| compound | symmetry | functional | cell volume per atom [Å³ per atom] | experimental value |
|---|---|---|---|---|
| Hf2Au | I4/mmm, #139 | DFT-r2SCAN | 20 | volume 20.19 Å³/atom (diffraction) |
| 2H-MoSe2 | - | DFT (LDA) | 19 | - |
| Cu2MnIn | Fm-3m, #225 | vdW-DF3-opt2 | 14 | volume 15.02 Å³/atom (diffraction) |
| Heusler Ni2HfAl | - | DFT-PBE | 14 | - |
| cubic CoO | Fm-3m, #225 | RPBE | 10 | volume 9.65 Å³/atom (diffraction) |
| rhombohedral BiFeO3 | - | DFT-HSE06 | 13 | volume 12.36 Å³/atom (296 K, diffraction) |
| chalcostibite CuSbS2 | - | B3LYP | 23 | volume 20.69 Å³/atom (diffraction) |
| W10O29 | P2/m | vdW-DF-cx | 14 | volume 13.67 Å³/atom (diffraction) |